DFT results

formula	symmetry	system	theory	formation energy per atom [eV atom⁻¹]	experiment
Mg4AuSn	#62	-	r2SCAN	-0.34	-
Y2Ni3Rh	R-3m	-	r2SCAN	-0.49	-
Y3Rh7P4	#12	-	r2SCAN	-1.17	-
NaSr3IrO6	#167	-	r2SCAN	-2.33	-
BaNd2Mn2O7	I4/mmm	-	r2SCAN	-2.97	-
rhombohedral Al4C3	R-3m	-	rev-vdW-DF2	-0.18	formation enthalpy = -207.3 kJ/mol (298 K, solution calorimetry in hydrochloric acid)
Mg2CdWO6	#146	-	r2SCAN	-2.41	-
4H-SnSe2	-	-	HSE06+D3	-0.45	SnSe2 (P-3m1): formation enthalpy = -124.7 kJ/mol (298 K)
Ag2HgSiSe4	#121	-	r2SCAN	-0.31	-
Sr2YO3	#71	-	r2SCAN	-2.96	-
ScInS3	Cmc21	-	HSE06+D3	-1.39	-
CaGeO3	#148	-	r2SCAN	-2.45	CaGeO3 (P-1): formation enthalpy = -1280 kJ/mol (298 K, thermochemical tables)
AlCr4Se8	F-43m	-	r2SCAN	-0.84	-
Cs2WO4	Pnma	-	r2SCAN+rVV10	-2.41	-
K4CoMo3O12	P-1	-	r2SCAN+U	-2.08	-
Zr5In4	#193	-	PBEsol	-0.34	-
Pd5InAl2	#139	-	PBEsol	-0.76	-
Sb16Se3	#166	-	r2SCAN+rVV10	-0.06	-
CsGeTaSe3S2	P-1	no spin	r2SCAN	-0.94	-
Lu5In3	P63/mcm	-	r2SCAN	-0.45	-
Nd2Pd2O5	#84	-	r2SCANh	-2.38	-
Pr4BiTe3	#139	-	r2SCAN+rVV10	-1.60	-
LaYO2(O2)	#8	-	r2SCAN	-3.15	-
Ca3ZnO	I4/mcm	-	r2SCAN	-1.34	-
Ga4Se	#87	-	r2SCAN+rVV10	0.07	-
In2S3	#167	-	HSE06	-0.65	In2S3 (I41/amd): formation enthalpy = -82.8 kcal/mol, or -0.718 eV/atom (Knudsen mass spectrometry)
SrBiO2Br	#63	-	rev-vdW-DF2	-2.07	-
BiNiSe	#198	-	r2SCAN+rVV10	-0.28	-
NaNb3O6	Immm	-	r2SCAN+rVV10	-2.77	-
Hf3SiC2	#194	-	rev-vdW-DF2	-0.92	-
NiRu3Ga4	#229	-	r2SCAN+rVV10	-0.39	-
La2SeCl2	#166	-	r2SCAN+D4	-2.41	-